Relaxed structures from a DFT study of Ru on Y's site in Y3Al5O12 (Ia-3d)

They can include metastable forms and reference structures, such as a clean host or a free molecule. Learned potentials proposed many of the starting structures, and made any amorphous part.

A periodic cell (Al20O48RuY11, charge +1), relaxed in r2SCAN with forces of up to 0.15 eV/Å left:
80
Lattice="6.0052 6.0052 -6.0052 6.0052 6.0052 6.0052 6.0052 -6.0052 -6.0052" pbc="T T T"
O 11.764 0.654 -10.124
Al 10.549 -0.002 -9.01
Al 9.032 2.995 -8.996
O 13.274 2.235 -8.625
O 9.404 1.202 -8.396
Al 12.028 2.937 -7.511
O 8.416 3.385 -7.198
O 7.777 -0.361 -6.609
O 6.614 -4.222 -6.377
O 11.397 1.755 -6.376
O 12.607 4.188 -6.394
Al 8.993 -1.502 -6.014
Y 9 1.505 -6.002
Y 15.009 4.499 -6.011
Al 6.011 6.012 -5.984
Al 11.991 5.99 -6.005
Al 8.99 4.508 -5.947
O 6.599 1.812 -5.625
O 10.23 -0.381 -5.436
O 13.784 6.362 -5.408
O 7.752 5.627 -5.264
O 8.398 -2.635 -4.786
O 14.419 2.616 -4.821
O 9.619 3.374 -4.762
Y 6.03 -2.99 -4.516
Y 12.017 2.999 -4.512
Al 6.025 3.063 -4.502
O 6.363 -0.595 -4.232
O 12.401 0.584 -4.239
O 11.617 5.389 -4.21
O 9.264 7.13 -3.654
O 8.626 1.227 -3.595
O 15.41 4.8 -3.621
O 4.832 2.416 -3.371
O 7.263 3.745 -3.383
O 13.244 8.406 -3.366
Y 4.507 0 -3.004
Al 7.494 -0.002 -3.007
Y 10.509 -0.001 -3.006
Al 3.025 3.006 -3.02
Al 9.004 3.025 -2.999
Ru 7.511 6.033 -2.979
Al 10.473 6.005 -3.007
Y 13.514 6.004 -3.006
Al 9.015 8.985 -3.015
O 4.838 -2.423 -2.642
O 10.786 2.434 -2.628
O 13.242 3.602 -2.648
O 8.623 -1.234 -2.419
O 2.647 1.223 -2.412
O 9.258 4.891 -2.35
O 5.753 5.357 -1.881
O 6.366 0.593 -1.781
O 11.618 6.619 -1.803
Y 6.03 2.99 -1.499
Al 12.025 3.008 -1.508
Y 12.021 9.013 -1.5
O 8.401 2.632 -1.222
O 3.62 3.387 -1.222
O 9.623 8.638 -1.25
O 7.746 6.39 -0.768
O 4.178 -0.366 -0.588
O 10.235 0.377 -0.571
O 11.394 4.22 -0.388
Al 8.992 7.504 -0.067
Y 2.981 1.507 -0.015
Al 8.995 1.497 0.003
Y 8.985 4.492 0.011
Al 6.001 5.995 -0.025
Al 11.989 6.019 -0.01
O 5.391 1.783 0.382
O 6.618 4.223 0.365
O 11.401 10.253 0.367
O 10.177 6.367 0.578
O 9.628 2.616 1.216
Al 6.023 2.996 1.499
O 8.655 4.778 2.406
O 4.786 3.574 2.62
Al 7.523 6.003 2.999
O 6.393 5.418 4.228

A periodic cell (Al20O48RuY11, charge +3, atomic moments summing to 1.9 μB), relaxed in r2SCAN with forces of up to 0.20 eV/Å left:
80
Lattice="6.0052 6.0052 -6.0052 6.0052 6.0052 6.0052 6.0052 -6.0052 -6.0052" pbc="T T T"
O 11.838 0.562 -10.107
Al 10.529 -0.002 -9.006
Al 9.029 2.994 -8.992
O 13.226 2.181 -8.638
O 9.416 1.205 -8.391
Al 11.992 2.944 -7.492
O 8.421 3.386 -7.193
O 7.772 -0.362 -6.605
O 6.609 -4.226 -6.358
O 11.411 1.744 -6.361
O 12.604 4.187 -6.394
Al 8.992 -1.495 -6.003
Al 12 -0.004 -5.981
Y 8.987 1.497 -5.998
Al 9.023 4.496 -5.951
Y 15 4.51 -6.011
Al 11.993 5.991 -6
O 6.595 1.817 -5.62
O 10.233 -0.376 -5.429
O 13.78 6.367 -5.408
O 7.792 5.64 -5.211
O 8.403 -2.653 -4.779
O 14.424 2.618 -4.822
O 9.605 3.363 -4.749
Y 6.02 -2.938 -4.542
Y 12.027 3 -4.499
Al 5.992 3.063 -4.515
O 6.354 -0.604 -4.234
O 12.424 0.582 -4.24
O 11.605 5.388 -4.211
O 8.603 1.233 -3.589
O 15.42 4.8 -3.622
O 9.19 7.117 -3.559
O 4.835 2.418 -3.359
O 7.22 3.804 -3.369
O 13.248 8.409 -3.367
Al 9.02 -2.977 -3.007
Y 4.502 0.003 -3.003
Al 7.478 0.001 -3.005
Y 10.51 0.003 -3.001
Al 3.022 3.011 -3.02
Al 9.006 2.984 -3.005
Ru 7.509 6.032 -2.979
Al 10.493 6.007 -3.005
Y 13.511 6.006 -3.003
O 4.841 -2.421 -2.652
O 10.781 2.433 -2.629
O 13.246 3.602 -2.642
O 8.601 -1.235 -2.421
O 2.653 1.231 -2.398
O 9.184 4.907 -2.441
O 5.823 5.45 -1.889
O 6.357 0.605 -1.776
O 11.605 6.625 -1.798
Y 6.022 2.942 -1.476
Al 12.024 3.001 -1.51
Y 12.032 9.016 -1.506
O 9.606 8.652 -1.26
O 8.406 2.653 -1.225
O 3.642 3.409 -1.221
O 7.791 6.378 -0.82
O 4.177 -0.356 -0.59
O 10.24 0.376 -0.571
O 11.37 4.224 -0.407
Y 2.989 1.525 -0.066
Al 9.028 7.521 -0.059
Al 8.997 1.494 -0.004
Al 11.992 6.022 -0.01
Y 8.996 4.475 0.065
O 6.613 4.23 0.349
O 5.368 1.783 0.403
O 11.413 10.266 0.357
O 10.177 6.36 0.582
O 9.65 2.597 1.219
Al 6.022 3.005 1.506
O 8.662 4.774 2.396
O 4.782 3.578 2.625
Al 7.541 6.005 3
O 6.417 5.423 4.233
Al 6.01 6.005 5.982

A periodic cell (Al20O48RuY11, atomic moments summing to 1 μB), relaxed in r2SCAN with forces of up to 0.13 eV/Å left:
80
Lattice="6.0052 6.0052 -6.0052 6.0052 6.0052 6.0052 6.0052 -6.0052 -6.0052" pbc="T T T"
O 11.746 0.689 -10.138
Al 10.571 -0.001 -9.011
Al 9.015 3.006 -9
O 13.244 2.559 -8.623
O 9.402 1.201 -8.401
Al 12 3.03 -7.501
O 8.4 3.376 -7.194
O 7.787 -0.373 -6.625
O 6.636 -4.22 -6.365
O 11.412 1.78 -6.399
O 12.587 4.231 -6.344
Al 9.015 -1.501 -6.033
Y 9.008 1.491 -6.013
Al 8.993 4.496 -5.95
Y 15.015 4.512 -6.003
Al 11.992 6.009 -5.993
Al 6.021 6.007 -5.949
O 6.582 1.773 -5.671
O 10.254 -0.377 -5.473
O 13.793 6.377 -5.391
O 7.767 5.597 -5.254
O 8.426 -2.613 -4.797
O 14.405 2.628 -4.823
O 9.636 3.353 -4.777
Y 6.031 -2.996 -4.483
Al 5.995 2.974 -4.514
Y 12.01 2.993 -4.503
O 6.362 -0.587 -4.225
O 12.4 0.587 -4.246
O 11.612 5.404 -4.206
O 8.673 1.173 -3.634
O 15.407 4.803 -3.616
O 9.27 7.171 -3.617
O 4.772 2.38 -3.386
O 7.24 3.446 -3.395
O 13.231 8.406 -3.365
Al 8.984 -2.972 -2.995
Y 4.488 -0.001 -3.007
Al 7.505 0 -3.006
Y 10.524 -0.001 -3.005
Al 8.985 2.97 -3.016
Ru 7.591 6.002 -3.01
Al 10.466 6.004 -3.006
Y 13.513 6.004 -3.005
O 4.773 -2.382 -2.625
O 10.792 2.411 -2.623
O 13.232 3.603 -2.646
O 8.673 -1.174 -2.377
O 2.627 1.218 -2.403
O 9.27 4.836 -2.396
O 5.74 5.314 -1.878
O 6.361 0.586 -1.786
O 11.612 6.606 -1.805
Y 6.031 2.996 -1.532
Al 12.024 2.998 -1.496
Y 12.01 9.016 -1.506
O 8.425 2.611 -1.214
O 3.61 3.363 -1.229
O 9.634 8.656 -1.235
O 7.768 6.41 -0.755
O 4.173 -0.359 -0.58
O 10.254 0.376 -0.538
O 11.397 4.217 -0.385
Al 6.022 6.002 -0.063
Al 8.993 7.512 -0.061
Y 2.976 1.504 0.008
Al 9.015 1.499 0.022
Y 8.982 4.5 -0.015
Al 11.991 6 -0.018
O 5.392 1.788 0.378
O 6.636 4.217 0.353
O 11.411 10.229 0.388
O 10.178 6.362 0.574
O 9.615 2.64 1.223
Al 6.019 3.006 1.491
O 8.632 4.785 2.397
O 4.787 3.592 2.618
Al 7.513 6.004 3
Al 9.016 9.004 2.989
O 6.395 5.417 4.241

A periodic cell (Al20O48RuY11, charge +2, atomic moments summing to 1 μB), relaxed in r2SCAN with forces of up to 0.13 eV/Å left:
80
Lattice="6.0052 6.0052 -6.0052 6.0052 6.0052 6.0052 6.0052 -6.0052 -6.0052" pbc="T T T"
O 11.804 0.557 -10.157
Al 10.543 0.01 -9.018
Al 9.023 3.006 -8.999
O 13.227 2.351 -8.635
O 9.416 1.21 -8.397
Al 12.005 2.977 -7.502
O 8.412 3.384 -7.2
O 7.782 -0.362 -6.604
O 6.623 -4.232 -6.362
O 11.417 1.76 -6.378
O 12.591 4.213 -6.374
Al 9.009 -1.493 -6.005
Y 9.013 1.495 -6.014
Al 9.029 4.476 -5.959
Y 14.993 4.509 -6.013
Al 11.986 5.996 -5.988
O 6.602 1.81 -5.625
O 10.256 -0.371 -5.452
O 13.777 6.378 -5.401
O 7.775 5.576 -5.209
O 8.42 -2.642 -4.787
O 14.433 2.633 -4.8
O 9.63 3.351 -4.76
Y 6.03 -2.971 -4.501
Y 12.032 2.996 -4.502
Al 5.985 3.052 -4.534
O 6.374 -0.609 -4.222
O 12.401 0.601 -4.214
O 11.608 5.4 -4.201
O 8.611 1.238 -3.59
O 15.418 4.807 -3.611
O 9.155 7.061 -3.589
O 4.845 2.424 -3.359
O 7.237 3.802 -3.431
O 13.238 8.411 -3.366
Ru 7.508 5.861 -3.141
Al 8.963 -2.983 -2.984
Y 4.506 -0.006 -3.009
Al 7.486 0.008 -2.994
Y 10.51 0.003 -3.003
Al 3.029 3.02 -3.015
Al 9.038 2.983 -2.999
Al 10.477 5.997 -2.993
Y 13.514 6.008 -3.002
O 4.805 -2.395 -2.634
O 10.798 2.422 -2.617
O 13.249 3.608 -2.633
O 8.626 -1.204 -2.401
O 2.656 1.234 -2.395
O 9.219 4.852 -2.448
O 5.856 5.416 -1.945
O 6.356 0.61 -1.77
O 11.604 6.618 -1.794
Y 6.029 2.962 -1.479
Al 12.034 3.005 -1.497
Y 12.009 9.001 -1.509
O 8.393 2.645 -1.233
O 3.646 3.402 -1.221
O 9.605 8.639 -1.246
O 7.793 6.377 -0.674
O 4.165 -0.354 -0.58
O 10.225 0.388 -0.58
O 11.383 4.225 -0.395
Al 11.984 0.006 -0.018
Y 2.98 1.525 -0.041
Al 8.987 1.507 0
Y 8.986 4.504 0.03
Al 6.051 6.024 0.013
Al 11.997 6.016 0.002
Al 9.013 7.512 -0.033
O 11.389 10.255 0.346
O 5.364 1.784 0.399
O 6.598 4.222 0.358
O 10.206 6.374 0.605
O 9.638 2.61 1.22
Al 6.007 3.006 1.508
O 8.642 4.787 2.391
O 4.76 3.559 2.63
Al 7.531 6.016 3.008
O 6.407 5.423 4.239

A periodic cell (Al20O48RuY11, charge -2, net moment 1 μB), relaxed in DD-RSH-CAM with forces of up to 0.20 eV/Å left:
80
Lattice="6.0052 6.0052 -6.0052 6.0052 6.0052 6.0052 6.0052 -6.0052 -6.0052" pbc="T T T"
O 11.522 0.67 -10.322
Al 10.556 0.031 -9.046
O 13.223 2.591 -8.63
O 9.365 1.213 -8.44
Al 12.004 3.025 -7.501
O 8.418 3.339 -7.223
O 7.8 -0.36 -6.61
O 6.616 -4.207 -6.396
O 11.394 1.82 -6.356
O 12.601 4.219 -6.344
Al 9 -1.507 -6.015
Al 11.964 0.013 -5.964
Y 9.01 1.496 -6.023
Al 9.014 4.496 -6.03
Y 15.023 4.501 -6.007
Al 6.031 6.007 -5.976
O 6.583 1.788 -5.653
O 7.795 5.625 -5.596
O 10.19 -0.36 -5.391
O 13.828 6.354 -5.404
O 8.398 -2.614 -4.802
O 14.435 2.649 -4.793
O 9.623 3.351 -4.824
Y 6.021 -3.09 -4.475
Al 6.016 2.999 -4.507
Y 12.008 3.019 -4.501
O 6.364 -0.555 -4.214
O 12.356 0.615 -4.198
O 11.654 5.436 -4.217
O 9.497 7.318 -3.676
O 8.662 1.194 -3.62
O 15.391 4.797 -3.579
O 4.814 2.428 -3.361
O 7.28 3.507 -3.402
O 13.195 8.404 -3.353
Y 4.501 -0.006 -2.998
Al 7.517 -0.005 -3.007
Y 10.508 -0.017 -2.987
Al 3.019 3.007 -2.987
Al 9.054 2.96 -3.017
Al 10.463 6.041 -3.036
Y 13.512 6 -2.999
Al 8.983 8.977 -3.007
O 4.77 -2.412 -2.632
O 10.828 2.387 -2.644
O 13.218 3.605 -2.645
O 8.667 -1.185 -2.394
O 2.643 1.21 -2.449
O 9.498 4.712 -2.438
Ru 7.506 5.319 -2.318
O 6.382 0.565 -1.796
O 11.632 6.579 -1.797
O 5.514 5.439 -1.71
Al 12.018 3.01 -1.496
Y 6.048 3.056 -1.49
Y 12.001 9.008 -1.5
O 8.459 2.564 -1.226
O 3.57 3.344 -1.198
O 9.602 8.637 -1.199
O 4.239 -0.373 -0.593
O 10.222 0.342 -0.621
O 7.733 6.403 -0.506
O 11.443 4.199 -0.343
Y 8.966 4.492 -0.055
Al 6.017 0.01 -0.002
Al 9.039 1.478 0.012
Al 11.994 5.988 -0.006
Al 8.997 7.508 0.002
Y 2.987 1.468 0.084
O 5.466 1.798 0.341
O 6.554 4.226 0.437
O 11.415 10.204 0.368
O 10.199 6.362 0.573
O 9.547 2.659 1.203
Al 5.974 2.989 1.522
O 8.629 4.795 2.435
O 4.792 3.622 2.659
Al 8.997 3.003 2.991
Al 7.496 6.008 3.006
O 6.346 5.395 4.186

A periodic cell (Al20O48RuY11, charge -3), relaxed in DD-RSH-CAM:
80
Lattice="6.0052 6.0052 -6.0052 6.0052 6.0052 6.0052 6.0052 -6.0052 -6.0052" pbc="T T T"
O 11.521 0.674 -10.323
Al 10.568 0.035 -9.033
O 13.22 2.63 -8.641
O 9.363 1.219 -8.444
Al 12.004 3.03 -7.501
O 8.414 3.334 -7.22
O 7.806 -0.352 -6.617
O 6.61 -4.205 -6.4
O 11.381 1.828 -6.361
O 12.604 4.216 -6.338
Al 9.002 -1.502 -6.017
Al 11.978 0.007 -5.973
Y 9.019 1.5 -6.015
Al 9.014 4.496 -6.034
Y 15.027 4.505 -6.008
Al 6.034 6.008 -5.974
O 6.573 1.777 -5.676
O 7.799 5.637 -5.635
O 10.183 -0.357 -5.374
O 13.833 6.349 -5.397
O 8.403 -2.609 -4.804
O 14.446 2.67 -4.782
O 9.637 3.357 -4.832
Y 6.009 -3.085 -4.48
Al 6.014 2.982 -4.518
Y 12 3.011 -4.506
O 6.367 -0.551 -4.22
O 12.352 0.633 -4.185
O 11.655 5.44 -4.223
O 9.497 7.319 -3.679
O 8.666 1.181 -3.638
O 15.397 4.805 -3.577
O 7.297 3.458 -3.463
O 4.811 2.427 -3.367
O 13.191 8.397 -3.348
Y 4.505 0.002 -3.007
Al 7.519 -0.007 -3.009
Y 10.508 -0.012 -2.993
Al 3.028 3.013 -2.984
Al 9.04 2.969 -3.012
Al 10.45 6.029 -3.04
Y 13.512 6.003 -3.003
Al 8.979 8.975 -3.007
O 13.213 3.612 -2.653
O 4.768 -2.409 -2.631
O 10.836 2.37 -2.648
O 2.642 1.214 -2.454
O 8.673 -1.179 -2.389
O 9.546 4.676 -2.434
Ru 7.507 5.245 -2.244
O 6.383 0.541 -1.797
O 11.627 6.577 -1.805
O 5.466 5.435 -1.675
Al 12.016 3.013 -1.503
Y 6.114 3.116 -1.501
Y 11.996 9.009 -1.504
O 8.476 2.502 -1.239
O 3.545 3.344 -1.199
O 9.6 8.641 -1.194
O 4.239 -0.373 -0.595
O 10.232 0.332 -0.611
O 7.715 6.463 -0.456
O 11.468 4.199 -0.343
Y 8.899 4.501 -0.116
Al 6.017 0.015 -0.007
Al 9.052 1.471 0.023
Al 11.985 5.984 -0.012
Al 8.999 7.518 0.018
Y 2.999 1.477 0.082
O 5.466 1.794 0.342
O 11.418 10.2 0.365
O 6.536 4.239 0.498
O 10.202 6.367 0.573
O 9.547 2.66 1.206
Al 5.96 2.977 1.53
O 8.63 4.798 2.461
O 4.781 3.612 2.67
Al 8.996 3.008 2.985
Al 7.493 6.01 3.008
O 6.339 5.39 4.18

A periodic cell (Al20O48RuY11, charge -1, net moment 2 μB), relaxed in DD-RSH-CAM:
80
Lattice="6.0052 6.0052 -6.0052 6.0052 6.0052 6.0052 6.0052 -6.0052 -6.0052" pbc="T T T"
O 11.67 0.663 -10.243
Al 10.586 0.008 -9.032
Al 14.993 2.994 -9.002
O 13.227 2.531 -8.613
O 9.402 1.194 -8.435
Al 11.997 3.03 -7.495
O 8.431 3.331 -7.231
O 7.802 -0.367 -6.607
O 6.601 -4.202 -6.398
O 11.414 1.801 -6.373
O 12.591 4.222 -6.344
Al 9.011 -1.512 -6.022
Y 9.015 1.493 -6.011
Al 9.01 4.491 -6.034
Y 15.025 4.51 -6.001
Al 6.03 6 -5.994
O 6.585 1.779 -5.679
O 7.787 5.623 -5.588
O 10.236 -0.377 -5.463
O 13.807 6.363 -5.402
O 8.42 -2.637 -4.804
O 14.436 2.668 -4.786
O 9.606 3.369 -4.808
Y 6.024 -3.039 -4.498
Al 6.005 2.975 -4.519
Y 12.001 3.009 -4.5
O 6.377 -0.577 -4.214
O 12.352 0.604 -4.198
O 11.615 5.425 -4.204
O 8.68 1.178 -3.621
O 15.412 4.808 -3.583
O 9.269 7.169 -3.602
O 4.785 2.401 -3.377
O 7.229 3.418 -3.388
O 13.219 8.408 -3.371
Y 4.504 -0.001 -3.006
Al 7.519 0 -3.008
Y 10.51 0.001 -3.003
Al 3.015 3.009 -3.001
Al 8.985 3.016 -3.011
Al 10.438 5.983 -2.998
Y 13.513 6.004 -3.006
Ru 7.515 6.181 -2.833
O 4.789 -2.408 -2.643
O 10.795 2.431 -2.64
O 13.22 3.609 -2.648
O 8.667 -1.198 -2.402
O 2.631 1.209 -2.429
O 9.342 4.779 -2.345
O 6.38 0.575 -1.796
O 5.752 5.41 -1.843
O 11.619 6.579 -1.81
Y 6.045 3.023 -1.538
Al 12.009 3.018 -1.506
Y 12.007 9.004 -1.51
O 8.415 2.615 -1.201
O 3.594 3.358 -1.219
O 9.606 8.641 -1.204
O 4.225 -0.373 -0.604
O 10.225 0.365 -0.579
O 7.793 6.402 -0.461
O 11.432 4.212 -0.354
Al 5.996 0.004 0.003
Y 2.966 1.468 0.016
Al 9.012 1.499 0.012
Y 8.991 4.516 -0.035
Al 6.029 6.013 -0.01
Al 12.006 5.997 -0.008
Al 9.025 7.521 0.029
O 5.417 1.785 0.353
O 6.597 4.205 0.363
O 11.414 10.207 0.365
O 10.23 6.369 0.594
O 9.588 2.652 1.206
Al 6.005 2.988 1.488
O 8.638 4.795 2.424
O 4.78 3.548 2.624
Al 9.016 2.995 2.992
Al 7.497 6.003 3.001
O 6.337 5.389 4.18

A periodic cell (Al20O48RuY11, charge -1, net moment 4 μB), relaxed in DD-RSH-CAM with forces of up to 0.11 eV/Å left:
80
Lattice="6.0052 6.0052 -6.0052 6.0052 6.0052 6.0052 6.0052 -6.0052 -6.0052" pbc="T T T"
O 11.626 0.602 -10.238
Al 10.533 -0.003 -9.01
O 13.232 2.487 -8.626
O 9.373 1.207 -8.432
Al 12.011 3.014 -7.502
O 8.428 3.346 -7.224
O 7.804 -0.364 -6.601
O 6.597 -4.213 -6.378
O 11.409 1.805 -6.367
O 12.597 4.217 -6.356
Al 9.01 -1.507 -6.011
Y 9.011 1.492 -6.009
Al 9.013 4.496 -6.023
Y 15.017 4.508 -6.001
Al 6.021 5.996 -5.992
O 6.589 1.786 -5.664
O 7.792 5.623 -5.509
O 10.218 -0.368 -5.419
O 13.811 6.369 -5.415
O 8.415 -2.631 -4.796
O 14.43 2.654 -4.792
O 9.608 3.362 -4.811
Y 6.02 -3.048 -4.489
Al 6.003 2.987 -4.514
Y 12.009 3.008 -4.5
O 6.372 -0.58 -4.213
O 12.361 0.597 -4.205
O 11.647 5.423 -4.217
O 8.661 1.197 -3.608
O 15.379 4.794 -3.587
O 9.405 7.239 -3.611
O 4.79 2.41 -3.372
O 7.224 3.501 -3.387
O 13.217 8.414 -3.37
Y 4.504 0 -3.006
Al 7.516 -0.001 -3.008
Y 10.51 0.001 -3.005
Al 3.006 2.998 -2.997
Al 8.996 3.018 -3.014
Ru 7.508 6.027 -2.983
Al 10.488 6.005 -3.008
Y 13.513 6.003 -3.006
Al 9.004 8.999 -3.002
O 4.794 -2.413 -2.639
O 10.804 2.414 -2.643
O 13.216 3.595 -2.641
O 8.661 -1.201 -2.408
O 2.635 1.204 -2.425
O 9.394 4.778 -2.403
O 6.375 0.579 -1.801
O 5.612 5.4 -1.771
O 11.648 6.584 -1.798
Y 6.022 3.047 -1.523
Al 12.009 3.004 -1.499
Y 12.011 9.006 -1.511
O 8.418 2.632 -1.212
O 3.58 3.351 -1.207
O 9.612 8.648 -1.201
O 4.221 -0.367 -0.595
O 10.217 0.361 -0.591
O 7.79 6.39 -0.518
O 11.434 4.206 -0.352
Al 6.005 0.007 -0.007
Y 2.988 1.483 0.042
Al 9.012 1.505 -0.001
Y 8.998 4.524 -0.047
Al 6.012 6.008 -0.011
Al 12.008 5.997 -0.002
Al 9.011 7.514 0.01
O 5.431 1.798 0.345
O 6.602 4.213 0.369
O 11.414 10.204 0.357
O 10.223 6.372 0.588
O 9.587 2.653 1.201
Al 6.006 2.999 1.493
O 8.643 4.796 2.42
O 4.799 3.591 2.633
Al 9.013 3.003 2.992
Al 7.501 6.002 3
O 6.355 5.402 4.197

A periodic cell (Al20O48RuY11, charge +1, net moment 2 μB), relaxed in DD-RSH-CAM:
80
Lattice="6.0052 6.0052 -6.0052 6.0052 6.0052 6.0052 6.0052 -6.0052 -6.0052" pbc="T T T"
O 11.852 0.437 -10.174
Al 9.023 -2.982 -9
Al 10.599 -0.022 -8.969
Al 9.024 3 -9.006
Al 14.939 3.014 -8.977
O 13.196 2.617 -8.641
O 9.444 1.193 -8.421
Al 11.993 3.043 -7.491
O 8.435 3.348 -7.217
O 7.795 -0.353 -6.61
O 11.439 1.797 -6.374
O 6.603 -4.232 -6.339
O 12.572 4.239 -6.328
Al 9.016 -1.49 -6.019
Y 9.033 1.484 -6.034
Al 9.082 4.447 -6.022
Y 14.987 4.518 -6.016
Al 11.998 6.016 -5.987
O 6.581 1.792 -5.661
O 10.251 -0.36 -5.474
O 13.794 6.39 -5.409
O 7.838 5.531 -5.337
O 8.429 -2.619 -4.811
O 14.454 2.682 -4.771
O 9.628 3.328 -4.793
Al 5.934 2.988 -4.562
Y 6.051 -2.94 -4.468
Y 12.038 2.993 -4.494
O 6.385 -0.589 -4.208
O 12.346 0.612 -4.171
O 11.597 5.449 -4.196
O 8.633 1.225 -3.588
O 15.43 4.814 -3.562
O 9.119 7.123 -3.597
O 7.177 3.674 -3.477
O 4.817 2.418 -3.352
Ru 7.511 5.626 -3.386
O 13.226 8.404 -3.357
Y 4.506 0.005 -3
Al 7.504 0.005 -2.986
Y 10.51 -0.005 -3.012
Al 9.046 2.956 -3.014
Al 10.424 6.045 -3.026
Y 13.514 6.006 -3.004
O 4.769 -2.379 -2.627
O 10.8 2.451 -2.615
O 13.231 3.6 -2.621
O 9.172 4.839 -2.567
O 8.676 -1.165 -2.392
O 2.644 1.222 -2.4
O 5.89 5.41 -1.881
O 6.366 0.605 -1.783
O 11.577 6.594 -1.812
Y 6.022 3.002 -1.479
Al 12.025 3.008 -1.478
Y 11.988 8.98 -1.519
O 8.413 2.67 -1.232
O 3.625 3.38 -1.211
O 9.581 8.642 -1.207
O 4.193 -0.347 -0.587
O 10.222 0.391 -0.552
O 11.408 4.226 -0.373
O 7.825 6.373 -0.391
Al 11.974 -0.009 -0.049
Y 2.988 1.525 -0.005
Al 8.996 1.527 0.003
Al 6.081 6.037 0.006
Al 11.997 6.009 -0.004
Al 9.027 7.524 0.037
Y 8.964 4.541 0.06
O 11.393 10.222 0.323
O 5.383 1.793 0.375
O 6.587 4.198 0.383
O 10.246 6.382 0.622
O 9.613 2.632 1.222
Al 5.999 2.99 1.512
O 8.632 4.801 2.411
O 4.764 3.534 2.641
Al 7.511 6.023 3.005
O 6.382 5.423 4.226

A periodic cell (Al20O48RuY11, charge +3), relaxed in DD-RSH-CAM:
80
Lattice="6.0052 6.0052 -6.0052 6.0052 6.0052 6.0052 6.0052 -6.0052 -6.0052" pbc="T T T"
O 11.887 0.42 -10.097
Al 10.536 -0.008 -8.997
Al 9.029 2.999 -8.992
O 13.163 2.141 -8.662
O 9.42 1.201 -8.415
Al 11.984 2.928 -7.498
O 8.438 3.392 -7.182
O 7.78 -0.359 -6.584
O 12.582 4.177 -6.396
O 6.593 -4.229 -6.337
O 11.43 1.752 -6.339
Al 8.995 -1.501 -5.998
Al 12.002 0.008 -5.973
Y 8.983 1.503 -6.005
Y 14.993 4.508 -6.005
Al 11.993 5.989 -6.004
Al 9.034 4.498 -5.935
O 6.576 1.831 -5.617
O 10.228 -0.37 -5.45
O 13.786 6.366 -5.426
O 7.852 5.662 -5.159
O 8.423 -2.671 -4.777
O 14.443 2.614 -4.834
O 9.588 3.339 -4.757
Y 6.03 -2.922 -4.529
Y 12.033 3.004 -4.506
Al 5.98 3.082 -4.515
O 6.353 -0.597 -4.225
O 12.416 0.566 -4.235
O 11.601 5.414 -4.204
O 8.604 1.233 -3.571
O 15.421 4.803 -3.596
O 4.84 2.437 -3.352
O 7.162 3.871 -3.355
O 9.136 7.101 -3.421
O 13.241 8.428 -3.365
Al 9.011 -2.966 -2.993
Y 4.506 0.002 -3.004
Al 7.479 0.004 -3.004
Y 10.511 0.007 -3.001
Al 3.021 3.008 -3.023
Al 9.008 2.975 -3.015
Ru 7.508 6.011 -2.998
Al 10.485 5.998 -2.996
Y 13.514 6.008 -3.005
O 4.839 -2.432 -2.657
O 10.79 2.45 -2.633
O 13.238 3.581 -2.645
O 9.145 4.893 -2.555
O 8.608 -1.224 -2.44
O 2.657 1.223 -2.407
O 5.869 5.558 -1.884
O 6.352 0.6 -1.783
O 11.605 6.598 -1.801
Y 6.031 2.933 -1.478
Al 12.023 2.996 -1.501
Y 12.036 9.008 -1.505
O 9.59 8.683 -1.252
O 8.418 2.666 -1.228
O 3.628 3.404 -1.216
O 7.858 6.36 -0.882
O 4.173 -0.346 -0.574
O 10.234 0.372 -0.55
O 11.386 4.219 -0.4
Y 2.98 1.526 -0.083
Al 9.037 7.52 -0.081
Al 8.998 1.502 -0.007
Al 11.994 6.025 -0.006
Y 8.986 4.48 0.069
O 6.597 4.232 0.337
O 11.433 10.259 0.327
O 5.38 1.79 0.395
O 10.174 6.355 0.565
O 9.636 2.608 1.212
Al 6.019 3.009 1.5
O 8.665 4.785 2.402
O 4.784 3.554 2.631
Al 7.538 6.005 2.998
O 6.41 5.442 4.227
Al 6.014 5.993 5.972

A periodic cell (Al20O48RuY11, net moment 3 μB), relaxed in DD-RSH-CAM:
80
Lattice="6.0052 6.0052 -6.0052 6.0052 6.0052 6.0052 6.0052 -6.0052 -6.0052" pbc="T T T"
O 11.814 0.595 -10.152
Al 10.58 0.004 -9.02
Al 14.975 3.013 -8.99
O 13.218 2.509 -8.618
O 9.415 1.193 -8.434
Al 11.997 3.029 -7.493
O 8.433 3.336 -7.234
O 7.798 -0.367 -6.607
O 6.591 -4.204 -6.381
O 11.423 1.797 -6.371
O 12.59 4.225 -6.344
Al 9.015 -1.508 -6.023
Y 9.014 1.495 -6.018
Al 9.019 4.489 -6.036
Y 15.022 4.51 -5.997
Al 6.051 5.985 -6.011
Al 11.998 6.007 -6.002
O 6.583 1.776 -5.675
O 10.245 -0.371 -5.476
O 7.804 5.621 -5.54
O 13.802 6.366 -5.406
O 8.426 -2.639 -4.804
O 14.437 2.665 -4.785
O 9.599 3.366 -4.804
Y 6.038 -3 -4.495
Al 5.997 2.974 -4.521
Y 12.003 3.013 -4.502
O 6.376 -0.593 -4.214
O 12.355 0.604 -4.195
O 11.604 5.424 -4.199
O 8.67 1.183 -3.615
O 15.423 4.811 -3.585
O 9.193 7.132 -3.574
O 4.789 2.397 -3.371
O 7.213 3.469 -3.389
O 13.223 8.409 -3.371
Al 3.016 -3.009 -3.01
Y 4.505 0 -3.006
Al 7.512 0 -3.007
Y 10.51 0.002 -3.002
Al 3.018 3.008 -3.003
Al 8.966 2.998 -3.024
Al 10.441 5.995 -3.001
Y 13.515 6.005 -3.005
Ru 7.508 6.059 -2.951
O 4.792 -2.401 -2.644
O 10.778 2.466 -2.639
O 13.223 3.603 -2.645
O 8.665 -1.19 -2.399
O 2.632 1.208 -2.415
O 9.208 4.862 -2.41
O 5.824 5.436 -1.88
O 6.377 0.591 -1.797
O 11.607 6.58 -1.813
Y 6.045 2.988 -1.523
Al 12.007 3.017 -1.504
Y 12.007 8.997 -1.51
O 8.425 2.628 -1.203
O 3.609 3.369 -1.224
O 9.598 8.644 -1.208
O 4.222 -0.366 -0.607
O 10.244 0.366 -0.538
O 7.802 6.397 -0.496
O 11.408 4.22 -0.369
Y 2.966 1.482 -0.016
Al 9.015 1.501 0.014
Y 8.977 4.515 -0.001
Al 6.046 6.024 0.008
Al 12 6.001 -0.009
Al 9.023 7.521 0.024
O 5.402 1.781 0.365
O 6.59 4.206 0.362
O 11.423 10.21 0.361
O 10.224 6.366 0.599
O 9.613 2.637 1.215
Al 6.001 2.987 1.493
O 8.64 4.796 2.407
O 4.771 3.535 2.63
Al 7.504 6.003 3
O 6.346 5.395 4.185
